| crystal | symmetry | case | observed | functional | volume [Å³/atom] |
|---|---|---|---|---|---|
| Cu2AlInBr8 | No. 5 | superlattice, 2/2 stacking | - | PET-OMAD-S (machine-learned potential) | 29.8 |
| HfLi2Au2Hg | No. 8 | - | - | PET-MAD-S 1.6 (machine-learned potential) | 17.9 |
| L1₂-ordered Pt3Ag | - | - | volume = 14.83 Å³/atom (diffraction) | PBEsol | 15.3 |
| dimanganese boride | No. 140 | - | volume = 9.29 Å³/atom (diffraction) | PBEsol | 8.5 |